Simulation summary

When zinc(II) sulfate (No. 82) is calculated with DFT (r2SCAN), the minimum sulfur–oxygen bond distance d_min is 1.48 Å and the minimum zinc–oxygen bond distance d_min is 1.94 Å. When Fe₃Si₄ (No. 12) is calculated with hybrid DFT (HSE06), the calculated bandgap is 0.00 eV. When Pt₃Y₅ (No. 193) is calculated with DFT (r2SCAN), the atomic volume is 23.9 Å^3/atom. When HfScN₂ (No. 166) is calculated with DFT (r2SCAN), the ρλ along the worst axis is 11.2 ×10⁻¹⁶ Ω m². We ran DFT (r2SCAN) on SnIn₁₁Ba (No. 12) and found that its Ba 5p PDOS per atom integrated over occupied states is 6.0, its occupied Ba 5p band center relative to the Fermi level is -14.47 eV, its In 5s PDOS per atom integrated over occupied states is 1.3, its occupied In 5s band center relative to the Fermi level is -4.74 eV, its In 5p PDOS per atom integrated over occupied states is 1.8 and its occupied In 5p band center relative to the Fermi level is -3.44 eV. When zirconium disulphide (No. 194) is calculated with r2SCAN+rVV10, the Vzz(Zr) is -0.43 ×10²¹ V/m², the EFG asymmetry parameter η at the Zr site is 0.00, the modulus of the zirconium nuclear quadrupole coupling e²Qq/h is 1.83 MHz, the highest-frequency Zr NQR line is 0.549 MHz, the Vzz(S) is -0.051 ×10²¹ V/m² and the EFG asymmetry parameter η at the S site is 0.00. As measured, WV2O6 (P42/mnm) has an ordered moment of 0.9 μB (for V, neutron powder diffraction). When WV₂O₆ (No. 136) is calculated with r2SCAN+U, the largest on-site spin moment (sphere-integrated) is 1.51 μ_B and the min E(other magnetic orders) − min E(altermagnetic orders) is -52 meV per magnetic atom. When GaNi₉Mn₂ (No. 123) is calculated with DFT (r2SCAN), the interband part of Im ε(ω) at a photon energy of 0.5 eV is 42, the interband part of Im ε(ω) at a photon energy of 0.75 eV is 42, the interband part of Im ε(ω) at a photon energy of 1 eV is 35, the interband part of Im ε(ω) at a photon energy of 1.25 eV is 32, the interband part of Im ε(ω) at a photon energy of 1.5 eV is 25 and the interband part of Im ε(ω) at a photon energy of 2 eV is 29. When Ga₃Nb₂ (No. 43) is calculated with DFT (r2SCAN), the reflectivity (450 nm) is 46 %, the reflectivity (550 nm) is 48 %, the reflectivity (633 nm) is 49 % and the reflectivity (650 nm) is 49 %. We ran r2SCAN+rVV10 on SrLiRb₂Br₅ (No. 36) and found that its minimum lithium–bromine bond distance d_min is 2.43 Å, its minimum strontium–bromine bond distance d_min is 2.97 Å and its minimum rubidium–bromine bond distance d_min is 3.34 Å. We ran DFT (r2SCAN) on MnHfSb₂ (No. 164) and found that its Drude plasma energy ħΩ_p is 4.41 eV, its root mean square (RMS) electron velocity on the Fermi surface is 6.79 ×10⁵ m/s, its ρλ is 18.1 ×10⁻¹⁶ Ω m², its plasma frequency along the direction where it is lowest is 4.32 eV, its largest intraband plasma frequency is 4.45 eV and its ρλ product along the best axis is 17.6 ×10⁻¹⁶ Ω m². We ran DFT (r2SCAN) on Ga₅Co₂Hf (No. 139) and found that its unsigned on-site spin magnetic moment (Co, w/ SOC) is 0.42 μ_B and its total spin moment (SOC included) is 0.67 μB per formula unit. We ran hybrid DFT (HSE06) on MnY₂Na₃S₆ (No. 12) and found that its calculated bandgap is 0.67 eV. We ran r2SCAN+rVV10 on LiBr·2H₂O (No. 14) and found that its hole band mass in a direction inclined at 5° to [001] is 1.3 m_e, its b-axis hole effective mass is 6.8 m_e and its effective mass of holes at 5° to the bc-plane normal is 27 m_e. When PaCs₄O₅ (No. 79) is calculated with r2SCAN+rVV10, the minimum protactinium–oxygen bond distance d_min is 2.08 Å and the minimum cesium–oxygen bond distance d_min is 2.94 Å. We ran r2SCAN+rVV10 on C₁₀H₁₈CoN₂O₈ (No. 14) and found that its mean Bader charge on nitrogen atoms is -1.31 e, its mean Bader charge on hydrogen atoms is 0.20 e, its mean Bader charge on cobalt atoms is 1.46 e, its mean Bader charge on carbon atoms is 0.77 e and its mean Bader charge on oxygen atoms is -1.26 e. When C₁₃H₂₄N₂O (No. 13) is calculated with r2SCAN+rVV10, the C 2p PDOS per atom integrated over occupied states is 2.9, the C 2p-band center vs. VBM (occupied states) is -4.69 eV, the H 1s PDOS per atom integrated over occupied states is 0.7, the H 1s-band center vs. VBM (occupied states) is -5.06 eV, the O 2p PDOS per atom integrated over occupied states is 4.8 and the O 2p-band center vs. VBM (occupied states) is -2.83 eV. When Y3Mg3IrCuZn (P-6) is calculated with DFT (r2SCAN), the ρλ along the worst axis is 21.3 ×10⁻¹⁶ Ω m². When C₆H₁₅N₃OP₂ (No. 147) is calculated with r2SCAN+rVV10, the average electron effective mass is 2.60 m_e. We ran r2SCAN+rVV10 on Pu₂AcCs₃Te₆ (No. 12) and found that its Pu 5f PDOS per atom integrated over occupied states is 5.3, its Pu 5f-band center vs. VBM (occupied states) is -0.57 eV, its Te 5s PDOS per atom integrated over occupied states is 1.7, its Te 5s-band center vs. VBM (occupied states) is -10.09 eV, its Te 5p PDOS per atom integrated over occupied states is 4.7 and its Te 5p-band center vs. VBM (occupied states) is -1.57 eV. When Sc2InGa (P4/mmm) is calculated with DFT (r2SCAN), the interband part of Im ε(ω) at a photon energy of 3 eV is 14 and the interband part of Im ε(ω) at a photon energy of 5 eV is 11. When CeLaO₂I₂ (No. 99) is calculated with hybrid DFT (HSE06), the calculated bandgap is 3.51 eV. We ran DFT (r2SCAN) on NiBiIO₆ (No. 163) and found that its largest on-site spin moment (sphere-integrated) is 1.64 μ_B. When MoNb₆ (No. 12) is calculated with DFT (r2SCAN), the reflectivity (450 nm) is 59 %, the reflectivity (550 nm) is 57 %, the reflectivity (633 nm) is 59 % and the reflectivity (650 nm) is 60 %.